Calculated properties

- half-Heusler TiIrSn: DFT (PBE) max. atomic moment 0.19 μ_B, net magnetization 0.07 T, magnitude of the spin polarisation P at the Fermi energy 8 %, lowest energy among non-FM spin configurations, referenced to FM 0.0 meV per magnetic atom
- CaHfO2(OH)2 (space group Pnc2), treated as non-magnetic: r²SCAN+rVV10 G 69 GPa, Young's modulus 176 GPa
- MnGeO4 (space group I4_1md): HSE06 hybrid DFT calculated Eg^dir 2.83 eV
- Ba3Mn9Sb2As6 (space group Imm2): r²SCAN+rVV10 formation energy per atom -0.8 eV atom⁻¹
- MnZn2As2 (space group P-3m1): HSE06 hybrid DFT calculated band gap 0.5 eV
- Rb2In3Sb3Te (space group Cm): r²SCAN+rVV10 ρ_calc 4.99 g/cm^3, energy above the lowest-energy combination of other phases 59 meV per atom, cohesive energy per atom 2.75 eV atom⁻¹
- BaPtO3 (space group P6_3mc): r2SCAN meta-GGA volume per atom 16 Å³ per atom
- Cs2Ni3Se4 (space group Fmmm): HSE06 hybrid DFT calculated band gap 1.9 eV
- lenaite (AgFeS2): r²SCAN+rVV10 max. atomic moment 3.37 μ_B, net magnetization 0.00 T
- Rb2MgVCl6 (space group Pmma): r2SCAN meta-GGA ρ_calc 2.90 g/cm^3, energy above the lowest-energy combination of other phases 2 meV per atom, cohesive energy per atom 3.68 eV atom⁻¹
- CeNi2Cu2Al (space group Cmmm): DFT (PBEsol) log10 of the Kondo temperature TK in K 3.5, Ce 4f⁰ weight in the Kondo model 42 %, 4f hybridization strength averaged over the 3 eV below the Fermi level 156 meV
- LaAuSi (space group P-6m2): r2SCAN meta-GGA ρ_calc 8.59 g/cm^3, energy above the lowest-energy combination of other phases 13 meV per atom, cohesive energy per atom 4.94 eV atom⁻¹, density of states at the Fermi level 0.55 per eV per atom
- Gd2MnCl (space group P3m1): DFT (PBE) max. atomic moment 7.41 μ_B, net magnetization 0.83 T, magnitude of the spin polarisation P at the Fermi energy 7 %, lowest energy among non-FM spin configurations, referenced to FM -1 meV per magnetic atom
- CsBC2O6 (space group C2): DFT (PBE) volume per atom 14 Å³ per atom
- Ag2O3 (space group Fdd2): r²SCAN+rVV10 ρ_calc 7.16 g/cm^3, cohesive energy per atom 3.07 eV atom⁻¹ [observed: density = 7.084 g/cm³]
- SrNi5Ge2Si (space group Cmcm): r2SCAN meta-GGA magnetic moment 0.0 μ_B/atom
- EuTiN2 (space group Pmmn): r2SCAN meta-GGA magnetic moment 1.7 μ_B/atom
- Li2WTcO6 (space group Pc): r²SCAN+U calculated band gap 1.1 eV
- TlAuS2 (space group P2_1/c): r2SCAN meta-GGA volume per atom 26 Å³ per atom
- Mg3NiO4 (space group I4/mmm): r²SCAN+U+rVV10 magnetic moment 0.0 μ_B/atom
- NbRh3B(100) slab (space group Pm-3m): r2SCAN meta-GGA electron work function 3.9 eV
- ScMnIn (space group Imma): r2SCAN meta-GGA ρ_calc 5.85 g/cm^3, energy above the lowest-energy combination of other phases 88 meV per atom, cohesive energy per atom 3.50 eV atom⁻¹, density of states at the Fermi level 0.64 per eV per atom
- CoOsNbO6 (space group P4_2nm): r2SCAN meta-GGA formation energy per atom -1.8 eV atom⁻¹
- FeCoP (space group F-43m): DFT (PBE) formation energy per atom -0.3 eV atom⁻¹
- Fe3ZnC (space group R-3m): r2SCAN meta-GGA magnetic moment 0.0 μ_B/atom
- CsCuBr3 (space group I4/mcm): r²SCAN+rVV10 G 10 GPa, Young's modulus 26 GPa
- LiBaVO4 (space group I-4): HSE06 hybrid DFT calculated band gap 5.5 eV
- LiClO4·H2O (space group C2/c): G0W0 with the Bethe-Salpeter equation (from r²SCAN) calculated optical energy gap from BSE on top of G0W0 8.15 eV, lowest zero-momentum exciton energy EX (G0W0/BSE) 8.17 eV, calculated excitonic binding energy entering the optical bandgap 2.02 eV
- V3NiSb4 (space group Cmcm): r2SCAN meta-GGA volume per atom 20 Å³ per atom
- La4Mg2PtGe3 (space group Immm): DFT (PBE) formation energy per atom -0.8 eV atom⁻¹
- InAs: r²SCAN+rVV10 calculated band gap 0.1 eV [observed: band gap = 0.41 eV (12 K, photoluminescence)]
- Ni3Rh4Cu (space group P-4m2): DFT (PBE) formation energy per atom 0.0 eV atom⁻¹